HSE06 gives orthorhombic AlMgAgF6 (Pmma) a computed lowest direct bandgap of 5.08 eV.
HSE06 gives trigonal NbSc2LaBa2O9 (P-3m1) a computed lowest direct bandgap of 4.52 eV.
HSE06 gives orthorhombic CuSrBSe3 (Cmcm) a computed lowest direct bandgap of 2.63 eV and a volumetric mass density of 4.26 g/cc.
HSE06 predicts that orthorhombic RhCaBaH5 (Imm2) has a computed lowest direct bandgap of 1.49 eV.
HSE06 gives rhombohedral CdHgSe2 (R3m) a computed lowest direct bandgap of 0.53 eV.
PBE predicts that CuHgSBr (Pmma) has a computed lowest direct bandgap of 0.50 eV.
r²SCAN+U gives GdScWO6 (P321) a computed lowest direct bandgap of 3.80 eV.
r²SCAN gives monoclinic NiRuO4H (Cc) a computed lowest direct bandgap of 0.38 eV.
HSE06 predicts that orthorhombic CdCs2I2Br2 (Ama2) has a computed lowest direct bandgap of 4.36 eV.
HSE06 gives RbLiHgCl4 (Ama2) a computed lowest direct bandgap of 4.38 eV.
r²SCAN+U predicts that monoclinic Co3TlO6 (C2/m) has a computed lowest direct bandgap of 1.57 eV.
r²SCAN+rVV10 predicts that monoclinic SnTl2S3 (C2/m) has a computed lowest direct bandgap of 1.26 eV. In experiments on it, the band gap is 1.44 eV (monoclinic).
r²SCAN+U predicts that monoclinic Ni2La2Sr2O7 (C2/m) has a computed lowest direct bandgap of 2.00 eV.
HSE06 predicts that RbNaO2 (Pmmn) has a computed lowest direct bandgap of 4.35 eV.
HSE06 gives orthorhombic Tm2S3 (dithulium trisulfide) (Fddd) (remark: 4f levels left out) a computed lowest direct bandgap of 2.74 eV.
HSE06 predicts that K2ZnS2 (Ibam) has a computed lowest direct bandgap of 3.81 eV. Experiment gives K2ZnS2 (Ibam) a band gap of 3.9 eV (powder, diffuse reflectance).